DFT results

| Compound | Symmetry | Case | Theory | Remark | Result | experiment |
|---|---|---|---|---|---|---|
| GeSi2O6 | C2 | -1.2% biaxial strain in the (001) plane | DFT (PBEsol) | - | E(ε) − E(0) 0.968 meV per atom; average in-plane normal stress (+ tensile, − compressive) -0.983 GPa | - |
| CdS | F-43m | on the lattice of CdSe | PET-OMAD-S (machine-learned potential) | without LO-TO splitting | ω_max(Γ) 180 1/cm | CdS (F-43m): highest zone-centre phonon 246 cm⁻¹ (film, 4.1 nm, 100 K, in situ resonant Raman) |
| Ta8CN7 | Pm | +3% uniaxial strain along [100] | DFT (r2SCAN) | - | unit-cell parameter a 5.786 Å; cell parameter along the b axis 6.399 Å; lattice parameter c 5.683 Å; density 12.29 g/cm3; average nearest-neighbor distance ⟨dNN⟩ 2.063 Å; shortest center-to-vertex distance in the N coordination polyhedron 2.028 Å | - |
| platinum telluride PtTe2 | P-3m1, no. 164 | -0.5% biaxial strain in the (10-10) plane | PBE+SOC | - | density of states N(E) averaged over approximately EF ± 0.2 eV 0.431 states/eV per atom; mean magnitude of the group velocity on the Fermi surface 5.063 10⁵ m/s | - |
| GeSi3O8 | Immm, no. 71 | +2.25% biaxial strain in the (001) plane | DFT (PBE) | - | E(ε) − E(0) 18.79 meV per atom; average in-plane normal stress (+ tensile, − compressive) 14.98 GPa | - |
| Y2HfSiO7 | Cm, no. 8 | - | DFT (r2SCAN) | - | Hf-site bond length averaged over the 4 nearest neighbours 1.959 Å | - |
| Rb2AgSbCl6 | Fm-3m | - | PBE0@PBE | - | computed energy band gap 2.9 eV | - |
| ZrS2 | Pca21 | -0.75% uniaxial strain along [100] | DFT (r2SCAN) | - | hole effective mass (harmonic mean over directions) 0.483 m_e; E(ε) − E(0) 0.552 meV per atom; uniaxial tensile stress (negative in compression) -1.177 GPa | - |
| In2AlSb3 | I-4m2 | - | PET-OMAD-S (machine-learned potential) | - | mean atomic volume 33 Å^3/atom | - |
| bismuth aluminum sulfide BiAlS3 | R3c, no. 161 | at 0.5 GPa | PBE0 | - | computed energy band gap 2.7 eV | - |
| Ge5Si2C | P3m1 | -3% uniaxial strain along [11-20] | MACE-MPA-0 (machine-learned potential) | - | mean atomic volume 20 Å^3/atom | - |
| magnesium zinc oxide MgZnO2 | Pm, no. 6 | -0.5% biaxial strain in the (001) plane | DFT-LDA | - | computed energy band gap 2.3 eV | MgZnO2 (alloy, P63mc): band gap 4.5 eV (film) |
| LaAg2 | P6/mmm | - | DFT (r2SCAN) | - | lowest zone-center optical phonon frequency (negative if imaginary) 79.05 1/cm | - |
| Al5P3As2 | R3m, no. 160 | on the lattice of Ga5P3As2 | vdW-DF-C09 | - | electron effective mass m* 0.32 m_e | - |
| CoAu2Cu3 | P2/m | -0.5% biaxial strain in the (001) plane | PET-OMat-S (machine-learned potential) | - | mean atomic volume 14 Å^3/atom | - |
| hafnium zirconium oxide HfZr3O8 | Amm2, no. 38 | +1.5% biaxial strain in the (001) plane | DFT (PBE) | - | computed min. direct gap 3.951 eV | - |
| calcium chromium bismuth oxide Ca5Cr2BiO10 | I4/mmm, no. 139 | - | DFT (r2SCAN) | - | total magnetic moment per atom 0.0 Bohr magnetons per atom | - |
| BiSbTe3 | C2/m, no. 12 | C2/m order with 67% unlike pairs | PBE+D3(BJ) | - | density 7.314 g/cm3; average nearest-neighbor distance ⟨dNN⟩ 3.043 Å; unit-cell parameter a 20.16 Å; cell parameter along the b axis 4.320 Å; lattice parameter c 7.496 Å; ∠(a, c) of the conventional cell 97.03 degrees | - |
| Ir3Ni5Ge2Si6 | Pm, no. 6 | +1% biaxial strain in the (001) plane | PET-OMat-S (machine-learned potential) | - | E(ε) − E(0) 2.029 meV per atom; average in-plane normal stress (+ tensile, − compressive) 2.358 GPa | - |
| InGaAl2S6 | Cm | - | MACE-MPA-0 (machine-learned potential) | - | mean atomic volume 25 Å^3/atom | - |
| Au2ZnSiSe4 | I-4, no. 82 | - | optB88-vdW | - | mean atomic volume 25 Å^3/atom | - |
| scandium indium yttrium nitride Sc4InYN6 | Cm, no. 8 | - | DFT (PBEsol) | - | hole effective mass (harmonic mean over directions) 0.476 m_e | - |
| SnSi3C4 | P-43m, no. 215 | +0.5% biaxial strain in the (111) plane | DFT (PBEsol) | - | lowest zone-center optical phonon frequency (negative if imaginary) 217.1 1/cm; direction-averaged optical dielectric constant 8.044; long-wavelength refractive index n∞ averaged over polarisation directions 2.836 | - |
| palladium sulfide PdS | P63/mmc, no. 194 | - | DFT-LDA | - | density of states N(E) averaged over approximately EF ± 0.2 eV 0.506 states/eV per atom; mean magnitude of the group velocity on the Fermi surface 3.713 10⁵ m/s | - |